Simulation summary

Formula; Case; Functional; Remark; Result; lab value
L10 iron platinum; (1 1 0) facet, 7.6 Å thick film; WC; doubtful: it includes the strain energy of another functional's geometry; specific surface energy 2.69 J/m²; -
orthorhombic manganese phosphide; -; DFT-PBE; -; mean atomic volume 12.0 Å3/atom; volume = 12.34 Å³/atom (diffraction)